Simulation summary

compound  symmetry  case  functional  result  measured
GeCSi10  Cm  -  DFT (PBE)  lattice constant a 16.37 Å; lattice constant b 3.780 Å; lattice constant c 7.534 Å; density 2.676 g/cm³; mean distance to the nearest neighbour 2.219 Å; β of the conventional cell 103.3 °  -
As5 Mn3 O19 Rb1  #8  -  PBE+U  lattice constant a 9.230 Å; lattice constant b 14.52 Å; lattice constant c 6.368 Å; β of the conventional cell 100.6 °  -
C2 Ga1 V1  #156  -0.75% uniaxial strain along [0001]  DFT (PBE)  lattice constant a 3.309 Å; lattice constant c 15.41 Å; density 4.932 g/cm³; mean distance to the nearest neighbour 1.917 Å; shortest distance from C to its first shell of neighbours 1.829 Å; longest distance from C to its first shell of neighbours 2.131 Å  -
KFeF3  P4/mmm  -  DFT (PBEsol)  lattice constant a 4.071 Å; lattice constant c 4.138 Å; density 3.679 g/cm³; mean distance to the nearest neighbour 2.211 Å; shortest distance from K to its first shell of neighbours 2.879 Å; longest distance from K to its first shell of neighbours 2.903 Å  -
F6 Mn1 W1  #148  -  DFT (PBE)  lattice constant a 5.648 Å; lattice constant c 14.32 Å; density 4.442 g/cm³; mean distance to the nearest neighbour 2.001 Å  -
yttrium(III) oxide (Y₂O₃)  #132  -  DFT (r2SCAN)  lattice constant a 5.346 Å; lattice constant c 5.582 Å; density 4.701 g/cm³; mean distance to the nearest neighbour 2.240 Å; shortest distance from Y to another atom 2.158 Å  Y2O3 (cubic, Ia-3): density 5.03 g/cm³ (theoretical density)
C2 Ge1 Mn6 Zn1  #123  -  DFT (LDA)  lattice constant a 3.722 Å; lattice constant c 7.464 Å; density 7.896 g/cm³; mean distance to the nearest neighbour 2.009 Å; shortest distance from Zn to its first shell of neighbours 2.632 Å; longest distance from Zn to its first shell of neighbours 2.685 Å  -
Fe3 S1 Se2  #187  -0.8% uniaxial strain along [1-100]  DFT (PBE)  lattice constant a 3.692 Å; lattice constant c 15.33 Å; density 6.535 g/cm³; mean distance to the nearest neighbour 2.418 Å; shortest distance from S to its first shell of neighbours 2.384 Å; longest distance from S to its first shell of neighbours 2.484 Å  -
ordered In₀.₅Al₀.₅N  #156  -  DFT (PBEsol)  lattice constant a 3.304 Å; lattice constant c 5.442 Å; density 5.481 g/cm³; mean distance to the nearest neighbour 1.953 Å; shortest distance from Al to its first shell of neighbours 1.867 Å; longest distance from Al to its first shell of neighbours 1.984 Å  -
GaB3N2P2  Pmm2  at 2 GPa  rVV10  lattice constant a 3.069 Å; lattice constant b 6.465 Å; lattice constant c 5.360 Å; density 2.999 g/cm³; mean distance to the nearest neighbour 1.615 Å; shortest distance from P to its first shell of neighbours 1.798 Å  -
NbV  Cmmm  +1.2% biaxial strain in the (010) plane  DFT (PBE)  lattice constant a 3.247 Å; lattice constant b 4.571 Å; lattice constant c 4.324 Å; density 7.443 g/cm³; mean distance to the nearest neighbour 2.704 Å; shortest distance from Nb to its first shell of neighbours 2.704 Å  -
bismuth oxyselenide (Bi₂O₂Se)  #139  -3% uniaxial strain along [001]  DFT (PBEsol)  lattice constant a 3.899 Å; lattice constant c 11.78 Å; density 9.804 g/cm³; mean distance to the nearest neighbour 2.497 Å; shortest distance from O to its first shell of neighbours 2.311 Å; longest distance from O to its first shell of neighbours 2.311 Å  unstrained Bi2O2Se (tetragonal layered, I4/mmm): a = 3.88, c = 12.16 Å
Hf1 O8 Si3  #5  +0.8% uniaxial strain along [001]  DFT (PBE)  lattice constant a 7.548 Å; lattice constant b 7.659 Å; lattice constant c 7.665 Å; density 2.929 g/cm³; mean distance to the nearest neighbour 1.653 Å; shortest distance from Hf to its first shell of neighbours 1.935 Å  -
σ-Ta₂Al  #136  at 5 GPa  DFT (r2SCAN)  lattice constant a 9.822 Å; lattice constant c 5.150 Å; density 13.00 g/cm³; mean distance to the nearest neighbour 2.631 Å; shortest distance from Al to its first shell of neighbours 2.653 Å; longest distance from Al to its first shell of neighbours 3.035 Å  Ta2Al (Nb2Al type, P42/mnm) at ambient pressure: a = 9.828, c = 5.232 Å; Ta2Al (P42/mnm) at ambient pressure: density 12.774 g/cm³ (X-ray)
Hf1 Mo1 N3 Zr1  #156  -  DFT (LDA)  lattice constant a 3.030 Å; lattice constant c 16.21 Å; density 10.50 g/cm³; mean distance to the nearest neighbour 2.180 Å; shortest distance from Zr to its first shell of neighbours 2.219 Å; longest distance from Zr to its first shell of neighbours 2.299 Å  -
ordered Ba₀.₅Sr₀.₅HfO₃  #123  -1% uniaxial strain along [110]  DFT (r2SCAN)  lattice constant a 4.121 Å; lattice constant c 8.281 Å; density 8.004 g/cm³; mean distance to the nearest neighbour 2.225 Å; shortest distance from Hf to its first shell of neighbours 2.042 Å; longest distance from Hf to its first shell of neighbours 2.098 Å  -
Ti3Bi  P63/mmc  +2% biaxial strain in the (0001) plane  DFT (PBE)  lattice constant a 6.121 Å; lattice constant c 4.751 Å; density 7.596 g/cm³; mean distance to the nearest neighbour 2.915 Å; shortest distance from Ti to its first shell of neighbours 2.879 Å; longest distance from Ti to its first shell of neighbours 3.243 Å  -
Ge1 Pt3 Si3 Ti1  #6  -1% uniaxial strain along [010]  DFT (PBEsol)  lattice constant a 5.605 Å; lattice constant b 3.533 Å; lattice constant c 6.194 Å; density 10.69 g/cm³; mean distance to the nearest neighbour 2.447 Å; shortest distance from Ti to its first shell of neighbours 2.517 Å  -
Al1 Mg2 Ni1 O5  #46  -  PBE+U  lattice constant a 13.75 Å; lattice constant b 5.170 Å; lattice constant c 5.127 Å  -
ordered GaP₀.₄As₀.₄Sb₀.₂  #160  -1.5% biaxial strain in the (0001) plane  DFT (PBE)  lattice constant a 4.001 Å; lattice constant c 50.18 Å; density 4.884 g/cm³; mean distance to the nearest neighbour 2.433 Å; shortest distance from As to its first shell of neighbours 2.463 Å; longest distance from As to its first shell of neighbours 2.490 Å  -
Cd2SSe  Cm  -  DFT (PBE)  lattice constant a 15.86 Å; lattice constant b 4.292 Å; lattice constant c 10.21 Å; density 4.992 g/cm³; mean distance to the nearest neighbour 2.600 Å  -
Cd3 Fe1 Sm10  #194  -  DFT (PBE)  lattice constant a 9.783 Å; lattice constant c 9.976 Å  -
ordered Cu₂Sb₀.₂₅As₀.₇₅  #38  -1% biaxial strain in the (010) plane  DFT (r2SCAN)  lattice constant a 3.783 Å; lattice constant b 7.777 Å; lattice constant c 11.75 Å; density 8.210 g/cm³; mean distance to the nearest neighbour 2.472 Å; shortest distance from Cu to its first shell of neighbours 2.432 Å  -
ordered Si₀.₂₅Ge₁.₇₅Mo  #6  -0.5% biaxial strain in the (001) plane  DFT (PBEsol)  lattice constant a 6.248 Å; lattice constant b 3.404 Å; lattice constant c 8.535 Å; density 8.419 g/cm³; mean distance to the nearest neighbour 2.557 Å; shortest distance from Si to its first shell of neighbours 2.478 Å  -